First-principles data

compound & symmetry & theory & volume per atom [Å³/atom] & measured \\
\hline
Y2Ni2In & Cmmm & DFT-r2SCAN & 20.3 & - \\
RbTiF5 & P4/mmm & r2SCAN+U & 17.8 & - \\
Zr3Os5Be & P-62m & DFT-r2SCAN & 16.0 & - \\
RbBF4 & I4_1/amd & DFT-r2SCAN & 14.8 & RbBF4 (Pnma): volume 15.61 Å³/atom (diffraction) \\
Cs2AgNiF6 & C2/m & r2SCAN+U & 17.2 & - \\
LiBC2O4F2 & Cmcm & DFT-r2SCAN & 11.3 & - \\
Ti3IrH4 & R32 & DFT-r2SCAN & 9.1 & - \\
FeSO5 & P-1 & r2SCAN+U & 17.8 & - \\
Bi3CuO4Br2 & Amm2 & r2SCANh & 19.2 & - \\
NbNiP & Pnma & DFT-r2SCAN & 12.9 & - \\
LiB3O5 & P1 & DFT-HSE06 & 8.1 & LiB3O5 (Pna21): volume 8.98 Å³/atom (123 K, diffraction) \\
Au2InSn3 & Pn-3m & DFT-r2SCAN & 24.9 & - \\
Rb2HfS3 & C2/m & DFT-PBE & 35.2 & - \\
RbNa2Mn3P3 & P4/nmm & DFT-r2SCAN & 20.9 & - \\
ThRhBi & F-43m & DFT-PBE & 26.4 & - \\
Rh5Be4Ge & C2/m & DFT-r2SCAN & 11.2 & - \\
CaPd2As2 & I4/mmm & r2SCAN+rVV10 & 18.7 & - \\
Rb3CuF5 & I4/mcm & DFT-r2SCAN & 18.8 & - \\
Cu2HgSI2 & Cmc21 & HSEsol & 26.1 & - \\
CaRu3Ge2 & P6/mmm & DFT-r2SCAN & 17.1 & - \\
KNaMgH4 & I4mm & DFT-HSE06 & 14.2 & - \\
MnTiN2 & P2/c & DFT-r2SCAN & 10.0 & - \\
Ta2Ni9Zn & P-3m1 & DFT-PBEsol & 11.6 & - \\
orthorhombic NaClO4 & Cmcm & DFT-HSE06 & 13.9 & volume 13.58 Å³/atom (diffraction) \\
NH4Br & P4/nmm & DFT-PBE & 12.7 & volume 11.70 Å³/atom (diffraction) \\
GeTe & P2_13 & r2SCAN+D4 & 28.3 & GeTe (Fm-3m): volume 26.81 Å³/atom (diffraction) \\
V2SF2 & R3m & DFT-r2SCAN & 13.7 & - \\
Eu2MgAg & Amm2 & DFT-PBE & 31.3 & - \\
BaPb2As2 & R-3m & r2SCAN+rVV10 & 31.6 & - \\
zincblende CuCl & F-43m & r2SCAN+U & 19.2 & volume 19.90 Å³/atom (diffraction) \\
ScTeI & Pmmn & r2SCAN+D4 & 34.2 & - \\
La2MgTiO6 & P2_1/c & r2SCANh & 12.1 & volume 12.10 Å³/atom (diffraction) \\